First-principles data

SevenNet-0 (machine-learned potential) run on beta-beryllium oxide finished: V/N = 7.3 Å^3/atom [expt.: volume 6.97 Å³/atom (diffraction)]